DFT results

Compound & Symmetry & Case & experimental value & Theory & Remark & Result \\
\hline
zinc-blende AlP & F-43m & - & smallest direct gap = 3.62 eV (zincblende, 300 K, excitonic gap, photoluminescence) & PBE+D3(BJ) & - & computed smallest direct gap 3.336 eV \\
AuCuSn$_{2}$ & P3m1, No. 156 & - & - & r²SCAN+D3(BJ) & - & average DOS within approximately ±0.4 eV of the Fermi level 0.315 states/eV per atom \\
In4AsSb3 & P3m1 & - & - & SCAN & doubtful: it includes the strain energy of another functional's geometry & enthalpy of formation -0.19 eV/atom \\
SiGe & P3m1 & +1.2% uniaxial strain along [11-20] & - & PBEsol & - & a-axis length 3.925 Å; lattice parameter c 12.84 Å; calculated density 3.877 g/cm³; mean distance to the closest neighbouring atom 2.386 Å; shortest Ge–X distance (X in the first shell) 2.403 Å; longest Ge bond length in the first coordination shell 2.471 Å \\
ScPb$_{2}$TaO$_{6}$ & Amm2, No. 38 & - & - & r2SCAN & - & calculated density 8.805 g/cm³; mean distance to the closest neighbouring atom 2.044 Å; a-axis length 8.122 Å; cell parameter along the b axis 5.808 Å; lattice parameter c 5.888 Å; mean bond length between the Ta site and its 4 nearest neighbours 1.926 Å \\
titanium(IV) oxide-II & Pbcn, No. 60 & +0.5% strain applied along the [001] axis & unstrained TiO2 (rutile, P42/mnm): highest zone-centre phonon = 826 cm⁻¹ (Raman) & r2SCAN & without LO-TO splitting & highest phonon wavenumber at q = 0 (without LO–TO splitting) 821 cm⁻¹ \\
L10 CoPt & - & - & a = 2.691, c = 3.684 Å (diffraction); CoPt (phase not stated): density = 15.74 g/cm³ (annealed, partially ordered) & PBEsol & - & a-axis length 2.658 Å; lattice parameter c 3.666 Å; calculated density 16.29 g/cm³; mean distance to the closest neighbouring atom 2.625 Å; shortest interatomic distance involving Pt 2.625 Å \\
B2 CoGa & Pm$\bar{3}$m, No. 221 & -2.4% strain applied along the [110] axis & - & AM05 & - & wavenumber of the lowest-lying optical phonon at the Brillouin zone centre (negative if imaginary) 239.3 cm⁻¹ \\
In$_{3}$BN$_{4}$ & P3m1, No. 156 & - & - & PBE0@PBE & - & computed energy gap 1.67 eV \\
Sc2O3 & R3m & - & Sc2O3 (Ia-3): volume = 11.92 Å³/atom (diffraction) & PBEsol & - & average volume per atom 12.1 Å^3/atom \\
GeSiO4 & I41md & - & - & WC & - & m$_{e}$* 0.37 m₀ \\
SnSi$_{2}$ & Cm, No. 8 & - & - & PBEsol & - & average volume per atom 24.4 Å^3/atom \\